| Crystal | Symmetry | Case | Functional | Atomic volume [Å^3/atom] | measured |
|---|---|---|---|---|---|
| UCoGa intermetallic | P-62m, hexagonal | biaxial ε∥ = +1.6%, (0001) plane | MACE-MPA-0 (machine-learned potential) | 16.9 | - |
| Al2SSe2 | Cc | -0.5% uniaxial strain along [001] | PBEsol | 23.6 | - |
| Zr3Co8In intermetallic | P3m1, trigonal | FM ordering | PBEsol | 13.2 | - |
| TaTi3V6W2 intermetallic | R3m, rhombohedral | - | r2SCAN | 15.3 | - |
| ordered Ta3W0.5Mo0.5 | I4/mmm, tetragonal | - | EAM (force field) | 17.3 | - |
| cobalt distannide | I4/mcm, tetragonal | uniaxial strain ε = -1.5% along [001] | r2SCAN | 17.9 | unstrained CoSn2 (I4/mcm): volume 18.42 Å³/atom (diffraction) |
| As2Ga3P | I-4m2, tetragonal | - | GFN1-xTB (tight binding) | 23.5 | - |
| C31H19N3 | Cc | - | rVV10 | 10.0 | volume 10.31 Å³/atom (102 K, diffraction) |